Computed values

Q: What does DD-r2SCANH with spin-orbit coupling give for triclinic Ba₈Sr₇Pb(O₂)₁₆ (space group P1)?
A: The theoretical band gap is 5.52 eV.

Task: estimate the HSE06 hybrid DFT result for monoclinic TmMoO₄Cl (space group C2/m) (remark: 4f levels left out).
Answer: theoretical band gap 3.73 eV

Q: What does r2SCAN+D4 give for rhombohedral AlGeTe (space group R3̄m)?
A: The theoretical band gap is 0.91 eV.

Task: estimate the r2SCANh result for rhombohedral Ca₂PbSn(SO₄)₆ (space group R3).
Answer: theoretical band gap 2.83 eV

Q: What does HSE06 hybrid DFT give for Ta2Te2O11 (space group C2/c)?
A: The theoretical band gap is 3.02 eV.

Q: What does HSE06 hybrid DFT give for orthorhombic CuCrO₄ (space group Cmcm)?
A: The theoretical band gap is 2.73 eV.

Q: What does r2SCAN meta-GGA give for hexagonal Ca₂Ge (space group P6̄2m)?
A: The theoretical band gap is 0.15 eV.

Q: What does HSE06 hybrid DFT give for K4ZnPdS4 (space group Pccm)?
A: The theoretical band gap is 2.29 eV.

Measurements on Mg3SbN (Pm-3m) find a smallest direct gap of 1.3 eV (film, 295 K, optical absorption onset).
Task: estimate the HSE06 hybrid DFT result for cubic Mg₃SbN (space group Pm3̄m).
Answer: theoretical band gap 1.44 eV

Task: estimate the HSE06 hybrid DFT result for orthorhombic WCoP (space group Pnma).
Answer: theoretical band gap 0.00 eV

Q: What does r2SCAN meta-GGA give for monoclinic VW₃C₂ (space group Pc)?
A: The theoretical band gap is 0.00 eV.

Task: estimate the HSE06 hybrid DFT result for monoclinic Na₂Sr₄(O₂)₅ (space group C2/m).
Answer: theoretical band gap 4.56 eV

Task: estimate the r2SCAN meta-GGA result for tetragonal SrTa₄Ru₅ (space group P4/mmm).
Answer: theoretical band gap 0.00 eV

Q: What does HSE06 hybrid DFT give for CaBi2S4 (space group R-3m)?
A: The theoretical band gap is 2.22 eV.

Task: estimate the HSE06 hybrid DFT result for triclinic IrTaF₉ (space group P1̄).
Answer: theoretical band gap 1.86 eV

Task: estimate the r2SCAN+rVV10 result for TlBiO3 (space group R-3).
Answer: theoretical band gap 1.45 eV

Q: What does r2SCAN meta-GGA give for hexagonal Ti₂TaN₃ (space group P6₃/mmc) (spin-unpolarized)?
A: The theoretical band gap is 0.00 eV.

Q: What does r2SCAN meta-GGA give for trigonal Ca₄AgTe₅ (space group P3m1)?
A: The theoretical band gap is 0.00 eV.

Task: estimate the r2SCAN meta-GGA result for Mn2Fe3 (space group C2/c).
Answer: theoretical band gap 0.00 eV

Task: estimate the HSE06 hybrid DFT result for rhombohedral Lu₃Bi(BO₃)₄ (space group R3).
Answer: theoretical band gap 5.50 eV

Task: estimate the r2SCAN meta-GGA result for tetragonal LiZn₂AlTe₄ (space group I4̄2m).
Answer: theoretical band gap 2.14 eV

When BaZrO3 (Pm-3m) is measured, the band gap is 5.3 eV (cubic perovskite).
Task: estimate the DD-r2SCANH with spin-orbit coupling result for cubic BaZrO3 (space group Pm-3m).
Answer: theoretical band gap 5.57 eV

Q: What does HSE06 hybrid DFT give for cubic Sr₃PbAl₂Sb₂O₁₂ (space group Pn3̄m)?
A: The theoretical band gap is 4.08 eV.

Q: What does r2SCAN meta-GGA give for La2ThAlC (space group P4/mmm)?
A: The theoretical band gap is 0.00 eV.